Computed values

Experiment gives unstrained Ba2LaNbO6 (C2/m) a volume of 16.10 Å³/atom (diffraction). PET-MAD-S 1.6 (machine-learned potential) predicts that Ba2LaNbO6 in C2/m (-1% biaxial strain in the (100) plane) has a volume of 16 Å³ per atom.
DFT (PBE) predicts that AlGa2N3 in Cc (-1.5% uniaxial strain parallel to [100]) has a volume of 11 Å³ per atom.